First-principles data

NiAs-type ScTe / PET-OMAD-S (machine-learned potential) / volume: 24.5 A^3/atom
Cu2ZnSiS4 in Pc / GGA-PBEsol / calculated minimum direct band gap: 1.653 eV; vs lab value: Cu2ZnSiS4 (wurtz-stannite, Pmn21): smallest direct gap = 3.32 eV (300 K)
SrTiPt2Al in No. 119 / r²SCAN / electron-phonon resistivity at 300 K: 80.0 μΩ·cm
Ca6TiS8 in No. 225 / r²SCAN / calculated minimum direct band gap: 1.739 eV
TiSnTaS6 in No. 156 / rVV10+SOC / calculated band gap: 0.00 eV
ordered Ge0.7Si0.3 in No. 160, biaxially strained by +0.8% in the (11-20) plane / MACE-MPA-0 (machine-learned potential) (remark: without LO-TO splitting) / ω_max(Γ): 377 cm⁻¹
Zr2Sn in No. 140 / DFT-LDA / volume: 21.6 A^3/atom
Rb2K2CdP2 in R-3m / PET-OMat-S (machine-learned potential) / volume: 39.2 A^3/atom
Cs2HfBr5I in No. 107, under uniaxial strain of +2% in the [110] direction / r²SCAN / lowest optical phonon frequency at Γ (imaginary shown as negative): 20.20 cm⁻¹ / orientationally averaged electronic relative permittivity εr,∞: 3.203 / n∞ (orientational average): 1.790
PtS in No. 131, -1.5% axial strain along [100] at fixed cross-section / r²SCAN / strain-induced change in total energy: 2.886 meV/atom / uniaxial normal stress (compression negative): -3.338 GPa
Y4Ir2AgAuC2 in No. 139 / vdW-DF2 / volume: 20.7 A^3/atom
ZrRuFeGe in F-43m / SevenNet-0 (machine-learned potential) / single-crystal elastic constant C11: 184.5 GPa / single-crystal elastic constant C12: 154.7 GPa / single-crystal elastic constant C44: -61.98 GPa
Cs2TlCl3 in No. 71 / PET-OMAD-S+D3(BJ) (machine-learned potential) (remark: without LO-TO splitting) / ω_max(Γ): 137 cm⁻¹
VAg in No. 51 / GGA-PBEsol (remark: without LO-TO splitting) / ω_max(Γ): 228 cm⁻¹
FeAsS in No. 14 / r²SCAN / volume: 14.2 A^3/atom; vs lab value: volume = 14.62 Å³/atom (diffraction)
LiZn2ScSe4 in No. 121, at a pressure of 0.5 GPa / PBEsol0 / calculated minimum direct band gap: 3.942 eV
PbZnS2 in No. 31, at a pressure of 1 GPa / GGA-PBEsol (remark: without LO-TO splitting) / ω_max(Γ): 350 cm⁻¹
Zr2Cu2Si2AsP in No. 99 / PET-OMat-S (machine-learned potential) / volume: 15.8 A^3/atom
CoCu2Sn2 in No. 156, at a pressure of 16 GPa / r²SCAN / volume: 14.6 A^3/atom
GaN, under biaxial strain of +2% in the (10-10) plane, other dimensions fixed / r²SCAN / calculated minimum direct band gap: 1.940 eV; vs lab value: unstrained GaN (wurtzite, P63mc): band gap = 3.42 eV (300 K)
BaAg3Ga in I4mm / HSE / volume: 24.8 A^3/atom
BAl4PSb4 in No. 160 / r²SCAN / density of electronic states g(E) within roughly 0.2 eV on either side of the Fermi level: 0.020 states/eV per atom
Ba3Y4O9 in No. 148 / PBE0-1/3 / calculated band gap: 6.45 eV; vs lab value: Ba3Y4O9 (R3): band gap = 5.59 eV (powder, diffuse reflectance)
GePb3 in No. 122 / LAK / calculated band gap: 0.00 eV